DFT results

According to r²SCAN+rVV10, RhSbS (space group P213) has an average volume per atom of 18 Å³ per atom.
At the r²SCAN+DMFT at 600 K with U = 2.5 eV and J = 0.58 eV level, orthorhombic O3SrTc (u: 2.5, j: 0.58, double counting: following, bands: r2scan, kelvin: 600) shows a spectral weight on magnetic ions normalised to the total at the poorer edge of the DMFT energy gap, assigned 0 if there is no gap or a broad band sets it of 72 %.
At the HSE level, Na2Mg3F8 (space group C2/m) shows a theoretical direct band gap of 9.18 eV.
According to r²SCAN+rVV10, CuGaSe4Sn (space group I-4) has a net magnetization of 0.0 μB/atom.
According to r²SCAN, the MoZn3Zr4 (104) surface (space group P4/mmm) has a work function Φ of 4.1 eV.
At the r²SCAN level, the BaInPd2Sn (113) surface (space group P4/nmm) shows a surface energy per unit area of 0.8 J m-2.
According to r²SCAN, the (021) surface of Ba2Rh3Sn5 (space group Ibam) has a work function Φ of 3.6 eV.
According to r²SCAN, LuBi3O6 (space group R-3) has a net magnetization of 0.0 μB/atom.
According to diffusion Monte Carlo on cohesion (with LDA's fixed nodes, against r²SCAN), Ba2C3MgO9 (space group P31c) has a change in cohesive energy on going from DFT to diffusion QMC of -0.07 eV atom⁻¹.
At the r²SCAN level, the (310) surface of Hf3SiO8 (space group P-43m) shows a surface energy per unit area of 1.6 J m-2.
According to r²SCAN+DMFT at 600 K with a fixed double counting, paramagnetic, NSiV3 (space group Cmcm) has a band gap of the paramagnetic state from DMFT of 0.0 eV, a mass enhancement m*/m from DFT+DMFT of 1.25, a γ_DMFT per f.u. of 8.3 mJ/(mol K²), a max. local √⟨m_z²⟩ (DMFT) of 1.80 Bohr magnetons and a maximum single-axis long-lived local moment of the paramagnetic phase from DMFT of 0.15 Bohr magnetons.
According to r²SCAN+U, delafossite CuO2Y (space group R-3m) has a net magnetization of 0.0 μB/atom.
At the r²SCAN+rVV10 level, the Cd2HgMgSe4 (001) surface (space group I-42m) shows a surface energy per unit area of 0.6 J m-2.
According to DD-r²SCANH with spin-orbit coupling, Pt2S3Tl (space group P-3m1) has an Eg^dir − Eg (DD-r2SCANH) of 0.02 eV.
According to the RPA on formation and cohesion (on r²SCAN's orbitals), Mg2ScZn (space group I4/mmm) has a cohesive energy in the random-phase approximation of 2.11 eV atom⁻¹ and a formation energy E_f at the RPA level of -0.16 eV atom⁻¹.
According to the RPA on the volume (on r²SCAN's orbitals), Ag4Sb2Sr (space group R-3m) has a V_RPA of 22.84 Å³ per atom. In the lab, it shows a volume of 23.19 Å³/atom (295 K, diffraction).